Computed values

1. SrAu$_4$P$_2$ [R-3m, rhombohedral]: r2SCAN density of states within about 0.2 eV of the Fermi level 0.176 states/eV per atom
2. Sc2InGaN4 [Pm]: SevenNet-l3i5 (machine-learned potential) (remark: without LO-TO splitting) top optical phonon 600 cm⁻¹
3. SbAsP$_6$ [R3, rhombohedral]: HSE06 calculated band gap 1.4 eV
4. CaCP$_2$ [R-3m, rhombohedral]: PET-MAD-S 1.6 (machine-learned potential) lowest optical phonon at the zone centre (negative if imaginary) 131.7 cm⁻¹
5. FeGa$_2$Se$_4$ [P-42m, tetragonal]: r2SCAN (remark: not the ground state) net moment 0.6 μB per atom
6. Cs2LaBiTe4 [P2/m]: vdW-DF-cx (remark: doubtful) mean electron mass 0.26 electron masses
7. PdCu$_4$Sn [F-43m, cubic]: vdW-DF-cx volume 14 Å³ per atom
8. MgMo$_2$Au$_3$ [P4/mmm, tetragonal], constrained to the MgMo$_2$Rh$_3$ lattice: optB88-vdW density of states within about 0.2 eV of the Fermi level 0.697 states/eV per atom
9. Ti$_2$SnO$_6$ [Ima2, orthorhombic]: MACE-MPA-0 (machine-learned potential) (remark: without LO-TO splitting) top optical phonon 863 cm⁻¹
10. AgAlS$_2$ (silver aluminum sulfide) [P4$_2$/m, tetragonal]: HSE06 volume 31 Å³ per atom [experimental value: AgAlS2 (P3m1): volume 18.14 Å³/atom (diffraction)]
11. 4H-silver, -1% equibiaxial strain in (0001): r2SCAN-L (remark: doubtful) energy relative to the unstrained cell 1.705 meV/atom
12. BSF [Amm2, orthorhombic]: DD-r2SCANH calculated smallest direct gap 5.750 eV
13. ordered Hf$_{0.5}$Zr$_{1.5}$Au [P4mm, tetragonal]: PBEsol elastic constant C33 167.1 GPa, elastic constant C44 73.61 GPa, Poisson's ratio (Hill average) 0.336, longitudinal speed of sound in a polycrystal 4.186 km/s, transverse speed of sound in a polycrystal 2.079 km/s, elastic Debye temperature 254.4 K
14. MgSnF$_6$ (magnesium hexafluorostannate) [Fm-3m, cubic]: PBEsol calculated band gap 5.0 eV
15. Hf$_2$TiSnC$_4$ [P3m1, trigonal]: PBEsol on HSE06 bands with spin–orbit coupling electron mobility at 300 K (mean over directions) 128.8 cm²/(V s), electron mobility at 300 K (in the basal plane) 84.59 cm²/(V s), electron mobility at 300 K (along c) 217.3 cm²/(V s)
16. SnGe2SiO8 [P2/m]: MACE-MPA-0 (machine-learned potential) volume 10 Å³ per atom